Computed values

Formula, Space group, System, Functional, Remark, Result, lab value
LiFeF4, P2/c, -, r2SCAN, -, density 3.25 g/cm³; energy above competing phases 31 meV/atom; cohesive energy 4.40 eV/atom, -
Th6ScNi3, P63mc, -, LDA, -, net magnetic moment 0.00 μB/atom, -
Yb3As2, R-3, -, PBE, -, volume 25.9 Å³/atom, -
Ge3O4F4, Pm, -, r2SCAN+rVV10, -, formation energy -2.17 eV/atom, -
LiHf2N2Cl2, R-3m, -, r2SCAN, -, density 6.93 g/cm³; cohesive energy 5.63 eV/atom; states at Fermi level 0.23 per eV per atom, -
ThPb, P4/mmm, -, r2SCAN, -, volume 30.1 Å³/atom, ThPb (I41/amd): volume 29.15 Å³/atom (diffraction)
BiHgF5, P3m1, -, HSE06, -, calculated least direct gap 3.52 eV; density 8.03 g/cm³, -
Re5CoAl3, Fmm2, -, r2SCAN, -, net magnetic moment 0.00 μB/atom, -
Li3FeO4, Cmmm, -, r2SCAN+U, -, density 3.61 g/cm³; energy above competing phases 79 meV/atom; states at Fermi level 0.14 per eV per atom, -
LuHf2TaO8, Fmm2, -, HSE06, -, calculated least direct gap 5.92 eV, -
RbTiF5, R32, -, r2SCAN+U, -, density 2.92 g/cm³; energy above competing phases 95 meV/atom, -
ThTe3 (thorium tritelluride), P21/m, -, r2SCAN+rVV10, -, density 7.15 g/cm³; energy above competing phases -24 meV/atom; cohesive energy 4.63 eV/atom, "density 7.44 g/cm³ (monoclinic, X-ray)"
CsNbN2, I-42d, -, HSE06, -, calculated least direct gap 2.76 eV, -
Ca4Ni3C18, P-3m1, -, r2SCAN+rVV10, the magnetic order is undecided, largest atomic moment 0.53 μB; magnetisation 0.03 T; size of the spin polarisation at Fermi level 14 %, -
LiYb2ZnSnSb, P3m1, spin-paired calculation, r2SCAN, -, bulk modulus 49 GPa, -
MnFeIr4, Pmmm, -, r2SCAN, -, volume 13.7 Å³/atom, -